Simulation summary

orthorhombic perovskite lanthanum gallate was studied in hybrid DFT (HSE06), where its volume equals 12 Å³ per atom. Measurements on it find a volume of 11.78 Å³/atom (diffraction).
Within MACE-MPA-0 (machine-learned potential), intermetallic ZrTiLiIn in P4mm is found to have an energy of formation of 0.1 eV per atom.
intermetallic CrCu2Pd in P4/mmm (on the lattice of CrPt2Pd) was studied in DFT (r2SCAN), where its mean distance to the nearest neighbour equals 2.751 Å and its mean distance from the Cu site to its 12 nearest neighbours equals 2.752 Å.
B2CSe in I-42d was studied in hybrid DFT (HSE06), where its calculated smallest direct gap equals 1.568 eV.
Within DFT (PBEsol), Sr2Sn in Fm-3m (at 4 GPa) is found to have a volume of 37 Å³ per atom. Experiment gives Sr2Sn (Pnma) at ambient pressure a volume of 37.95 Å³/atom (diffraction).
vacancy-ordered double perovskite cesium zirconium bromide was studied in rev-vdW-DF2, where its shear modulus (Hill average) equals 7.87 GPa, its Young's modulus (Hill average) equals 19.97 GPa, its elastic constant C11 equals 21.72 GPa, its elastic constant C12 equals 10.80 GPa and its elastic constant C44 equals 10.04 GPa.
Within hybrid DFT (HSE06), the zinc aluminum boride ZnAlB4 in P6/mmm (on the lattice of MgAlB4) is found to have a density of states within about 0.2 eV of the Fermi level of 0.101 states/eV per atom.
Ba2RhPd in R3m (+2.25% uniaxial strain along [1-100]) was studied in SCAN+rVV10, where its volume equals 37 Å³ per atom.
intermetallic Zr2TaRh in Cmmm was studied in BEEF-vdW, where its density of states within about 0.4 eV of the Fermi level equals 0.926 states/eV per atom.
intermetallic CaAl2La in Fm-3m was studied in DFT (LDA), where its density of states within about 0.2 eV of the Fermi level equals 0.732 states/eV per atom, its mean Fermi velocity equals 4.342 10⁵ m/s, its shear modulus (Hill average) equals 33.33 GPa, its Young's modulus (Hill average) equals 81.98 GPa, its elastic constant C11 equals 70.72 GPa and its elastic constant C12 equals 40.46 GPa.
Within DFT (PBEsol), the sodium titanium selenide Na2TiSe3 in Imm2 is found to have an energy of formation of -1.0 eV per atom.
Within HSE12s, the titanium zinc germanide Ti2ZnGe3 in Amm2 (-2% biaxial strain in the (100) plane) is found to have a density of states within about 0.2 eV of the Fermi level of 0.354 states/eV per atom, an energy relative to the unstrained cell of 9.228 meV/atom and a mean in-plane stress, positive in tension of -4.973 GPa.
the yttrium palladium zinc silicide Y3PdZn3Si2 in P-62m was studied in hybrid DFT (HSE06) (remark: doubtful: it includes the strain energy of another functional's geometry), where its energy of formation equals -0.8 eV per atom.
Within DFT (PBEsol), GaAlBNAs2 in Cm is found to have a density of 4.776 g/cm³, a mean distance to the nearest neighbour of 1.976 Å, a lattice constant a of 18.22 Å, a lattice constant b of 3.474 Å, a lattice constant c of 6.285 Å and a β of the conventional cell of 108.4 °.
Cu2ZnI2Cl2 in Cmm2 was studied in GFN1-xTB (tight binding), where its bulk modulus equals 31 GPa.
Within evGW0@PBEsol, RbPdO6Br in P312 (on the lattice of CsPdO6Br) is found to have a calculated smallest direct gap of 3.443 eV.
Within DFT (LDA), HgAlSI in P3m1 is found to have a mean electron mass of 0.28 electron masses.
Within DFT (r2SCAN), the strontium silver selenide SrAg2Se2 in P-3m1 (remark: doubtful) is found to have a static permittivity of 14.
the hafnium germanide HfGe in Fm-3m was studied in TM, where its density of states within about 0.2 eV of the Fermi level equals 0.259 states/eV per atom and its mean Fermi velocity equals 5.074 10⁵ m/s.
Within GAM, MgCd2Te3 in P3m1 is found to have an energy of formation of -0.4 eV per atom.
Within PBE0, the cesium barium bismuth antimonide Cs2Ba2BiSb in P-4m2 is found to have a bulk modulus of 17 GPa.
Within HISS, wolframite-type ScNbO4 in P2/c (+2% uniaxial strain along [001], other dimensions held) is found to have a calculated smallest direct gap of 5.967 eV, an energy relative to the unstrained cell of 4.749 meV/atom and a uniaxial stress, positive in tension of 6.598 GPa. Measurements on unstrained ScNbO4 (monoclinic wolframite-type, P2/c) find a band gap of 4.8 eV (powder, UV-vis diffuse reflectance).
Within DFT (r2SCAN), NiTe2 in Pnnm is found to have a density of states within about 0.2 eV of the Fermi level of 0.573 states/eV per atom.
Hf4AsSnN2 in P-6m2 was studied in PET-OMat-S (machine-learned potential), where its energy of formation equals -1.2 eV per atom.